First-principles data

LiI in Fm-3m, -2% uniaxial strain along [001] by MACE-MPA-0 (machine-learned potential) => energy relative to the unstrained cell 0.847 meV/atom, uniaxial stress, positive in tension -0.507 GPa
chalcopyrite LiGaTe2 by DFT-PBEsol => lattice constant a 6.318 Å, lattice constant c 11.77 Å, density 4.693 g/cm³, mean distance to the nearest neighbour 2.649 Å, mean distance from Li to its 4 nearest neighbours 2.728 Å; vs measured: a = 6.338, c = 11.701 Å (chalcopyrite, 300 K, powder XRD)
rock-salt BaTe in Fm-3m, +1.5% uniaxial strain along [110] by PBE+D3(BJ) => hole mass (harmonic mean over directions) 0.387 m_e, energy relative to the unstrained cell 0.965 meV/atom, uniaxial stress, positive in tension 0.507 GPa
ordered Hf0.5Zr0.5MoN2 in P4/mmm by MACE-MPA-0 (machine-learned potential) => bulk modulus 279 GPa